Calculated properties

| formula | space group | case | theory | remark | result | expt. |
|---|---|---|---|---|---|---|
| iron palladium (FePd) | R-3m, rhombohedral | - | MACE-MPA-0 (machine-learned potential) | - | isotropic shear modulus μ (Hill approximation) 64.11 GPa; VRH Young's modulus 170.1 GPa; elastic constant C11 271.0 GPa; elastic constant C12 120.7 GPa; elastic constant C13 91.55 GPa; elastic constant C33 323.3 GPa | - |
| MnFeNi6 | Fm-3m, cubic | Ti at the Mn position (Ti_Mn), site fraction 1/4 | MACE-MPA-0 (machine-learned potential) | - | energy of substitution -1.02 eV | - |
| magnesium telluride (MgTe) | P63mc, hexagonal | (10-10) face, film 4.0 angstroms in thickness | vdW-DF-cx | - | computed minimum direct energy gap 2.984 eV | bulk MgTe (F-43m): band gap 3.5 eV (quoted in the Experimental column of Table 1) |
| GaAlO3 | P1 | neutral O vacancy (site 2 of 6), 30-atom cell | r²SCAN+D4 | - | computed widest gap in the density of states around E_F 2.448 eV; computed electronic gap between occupied and empty levels 2.448 eV | GaAlO3 (alloy, R-3c): band gap 6.45 eV (film, XPS energy-loss onset) |
| lanthanum lutetium oxide (LaLuO3) | P3m1, trigonal | (11-20) face, film 7.5 angstroms in thickness | PBE0@PBE | - | ionization energy 5.89 eV | - |
| Ti2CoNiSi8 | Cmmm, orthorhombic | neutral interstitial Si (Si_i), 24-atom supercell | r2SCAN | - | density of states within about 0.4 eV of the Fermi energy 0.302 states/eV per atom | - |
| Cs3SrPb2Cl9 | P-3m1, trigonal | - | r²SCAN+D3(BJ) | doubtful: it includes the strain energy of another functional's geometry | mixing energy relative to CsPbCl3 and CsSrCl3 in the Pm-3m structure 5.118 meV per atom | - |
| PbSi11 | P3m1, trigonal | B at the Si position (B_Si) (site 5 of 11), site fraction 1/44 | PBEsol | - | cell length a 3.876 Å; c-axis lattice parameter 19.30 Å; average nearest-neighbor distance at the 4-coordinate dopant site 2.104 Å; volume change per atom -1.743 % | - |